First-principles data

monoclinic PtP2I2 (P21/c)
functional: r2SCAN+rVV10
magnetic moment: 0.00 μB/atom

Zr2TaC3 (P-3m1)
functional: PBEsol
resistivity of a square wire of width 8 nm at 300 K: 35.8 μΩ cm

RbLi2F3 (I4/mmm)
functional: r²SCAN
nuclear quadrupole resonance (NQR) frequency of lithium-7: 0.034 MHz
⁷Li quadrupolar coupling constant: 0.068 MHz

tetragonal NbZr2ScC4 (I4/mmm)
functional: r²SCAN
mean atomic volume: 12.4 Å^3/atom

rhombohedral Bi13O20 (R3)
functional: r2SCAN+rVV10
mean atomic volume: 16.2 Å^3/atom
measured: Bi13O20 (I23): volume = 16.32 Å³/atom (diffraction)

Na2PbTeO6 (R-3)
functional: r²SCAN
mean atomic volume: 12.3 Å^3/atom

monoclinic strontium metavanadate (SrV2O6) (C2/m)
functional: PBEsol
density: 3.23 g/cm^3

Ga2ZrCl6 (Fm-3m)
functional: HSE06
calculated min. direct gap: 4.61 eV

tetragonal molybdenum monocarbide (MoC) (I41md)
functional: r²SCAN
density: 8.67 g/cm^3
ΔE vs. competing phases: 22 meV per atom
E_coh per atom: 6.76 eV per atom
electronic DOS g(EF): 0.14 per eV per atom
measured: MoC (hexagonal): density = 8.8 g/cm³ (theoretical (fully dense), approximate)

tetragonal Sr4Sb2O (I4mm)
functional: r2SCAN+rVV10
frequency of the softest optical mode at the Brillouin-zone center: 53 cm^-1
max. Gamma-point phonon frequency (incl. LO/TO splitting): 347 cm^-1
average frequency ω_avg of the polar lattice vibrations: 67 cm^-1

Zr3Tc3BeSi2 (P-62m)
functional: r²SCAN
mean atomic volume: 15.6 Å^3/atom

tetragonal KRbTe (P4/nmm)
functional: r²SCAN
clamped-ion permittivity ε∞ computed with the r2SCAN functional: 3.57

monoclinic ScYK2O4 (C2/m)
functional: r²SCAN
enthalpy of formation: -3.00 eV per atom

tetragonal CdClF (P4/nmm)
functional: HSE06
calculated min. direct gap: 4.22 eV
density: 5.00 g/cm^3
ΔE vs. competing phases: 105 meV per atom

BiAsTe2Se (R3m)
functional: r2SCAN+rVV10
static dielectric constant: 181.8

orthorhombic Li2KSb (Pmmn)
functional: r2SCAN+rVV10
density: 2.68 g/cm^3
ΔE vs. competing phases: -17 meV per atom
E_coh per atom: 2.43 eV per atom